First-principles data

Ti2IrCu (P4/mmm, #123) was studied in vdW-DF-C09 (remark: doubtful: it includes the strain energy of another functional's geometry), where its ΔE_f equals -0.50 eV per atom.
Within PET-OMAD-S (machine-learned potential), PdPtSbPb (P3m1, #156) is found to have a ΔE_f of -0.34 eV per atom.
yttrium orthotantalate (I-4m2, #119) was studied in PBE, where its ΔE_f equals -3.23 eV per atom. As measured, YTaO4 (M' monoclinic, P2/c) has a formation enthalpy of -2067 kJ/mol (powder, 298 K, oxide melt solution calorimetry with literature oxide enthalpies).
Within LDA, PdAuSn6Bi2 (P2, #3) is found to have a ΔE_f of -0.14 eV per atom.
Within PBE, YGe2NbO8 (I-4, #82) (remark: doubtful: it includes the strain energy of another functional's geometry) is found to have a ΔE_f of -2.25 eV per atom.
Within PET-OMAD-S (machine-learned potential), Au2CuSn3 (Cmc21) is found to have a ΔE_f of -0.15 eV per atom.
BaZrSi2 (Amm2) was studied in LDA+SOC (remark: doubtful: it includes the strain energy of another functional's geometry), where its ΔE_f equals -0.45 eV per atom.
Sn9C (Cm, #8) was studied in WC (remark: doubtful: it includes the strain energy of another functional's geometry), where its ΔE_f equals 0.28 eV per atom.